Calculated properties

Al₂Mg₂S₂Se₃ (P3̄m1, trigonal) | DFT (LDA) | calculated band gap E_g: 1.35 eV
HgCd₂MgSSe₃ (Pm, monoclinic) | hybrid DFT (HSE06) | calculated band gap E_g: 1.44 eV
Ti4Pt4In2BiSb (I-4), +1.5% uniaxial strain along [110] | hybrid DFT (HSE06) | calculated band gap E_g: 1.16 eV
CdZnTe₂ (cadmium zinc telluride) (Pmc2₁, orthorhombic), [100]–[001] shear strain: +3% | hybrid DFT (HSE06) | calculated band gap E_g: 1.79 eV
Na₂Pd₃O₄ (sodium palladium oxide) (Immm, orthorhombic) | DFT-PBEsol | calculated band gap E_g: 0.37 eV
Zn₃CdS₃Te (P3m1, trigonal), pressurized to 2 GPa | GLLB-SC | calculated band gap E_g: 0.81 eV
CuPS₃ (P4₂/mnm, tetragonal), pressurized to 4 GPa | hybrid DFT (HSE06) | calculated band gap E_g: 2.17 eV [measured: CuPS3 (P42/mnm) at ambient pressure: band gap = 2.2 eV (298 K, UV-vis diffuse reflectance)]
Sb₄O₂S₂TeSe (Cm, monoclinic), ε_[010] = +2%, uniaxial | DD-RSH-CAM | calculated band gap E_g: 1.42 eV
Zn2F3I (Cm) | HSE06+D3 | calculated band gap E_g: 4.33 eV
Sr₂NiZnN (strontium nickel zinc nitride) (P4/mmm, tetragonal) | DFT-PBEsol | calculated band gap E_g: 0.00 eV
VMnGa (I4mm), +1.5% uniaxial strain along [001], other dimensions held | DFT (r2SCAN) | calculated band gap E_g: 0.00 eV
WTaSe₃Te (P3m1, trigonal), [0001]–[11̄00] shear strain: +3% | HSE06+D3(BJ) | calculated band gap E_g: 0.00 eV
lithium indium diselenide (I4̄2d, tetragonal), keeping the LiGaSe₂ lattice | hybrid DFT (HSE06) | calculated band gap E_g: 2.76 eV [measured: unstrained LiInSe2 (Pna21): band gap = 2.86 eV]
CGeSi₄ (P3m1, trigonal) | HSE12s | calculated band gap E_g: 0.00 eV
MgCdZn₂S₄ (magnesium cadmium zinc sulfide) (I4̄2m, tetragonal), ε_[110] = -1.5%, uniaxial | DFT (LDA) | calculated band gap E_g: 1.81 eV
Ru₂Si (ruthenium silicide) (Fm3̄m, cubic), pressurized to 8 GPa | hybrid DFT (HSE06) | calculated band gap E_g: 0.00 eV
MgB₂C₂ (Pnnm, orthorhombic), pressurized to 10 GPa | hybrid DFT (HSE06) | calculated band gap E_g: 1.89 eV
RbNa2SbO4 (I-42m), +2% biaxial strain in the (001) plane | DFT (r2SCAN) | calculated band gap E_g: 3.30 eV
copper selenite (P1̄, triclinic), pressurized to 8 GPa | PBEsol+SOC (remark: not the ground state) | calculated band gap E_g: 0.00 eV [measured: CuSeO3 (phase not stated) at ambient pressure: band gap = 3.9 eV]
PdSe₅ (palladium selenide) (P2/m, monoclinic) | DFT (r2SCAN) | calculated band gap E_g: 0.00 eV
CuAuSn (I4/mmm) | DFT (LDA) | calculated band gap E_g: 0.00 eV
intermetallic Rh₃Zn (P6₃/mmc, hexagonal), keeping the Cu₃Zn lattice | DFT (LDA) | calculated band gap E_g: 0.00 eV
intermetallic HfPtZn (Cmcm, orthorhombic) | hybrid DFT (HSE06) | calculated band gap E_g: 0.00 eV
intermetallic LaIr (P6₃/mmc, hexagonal) | HISS | calculated band gap E_g: 0.00 eV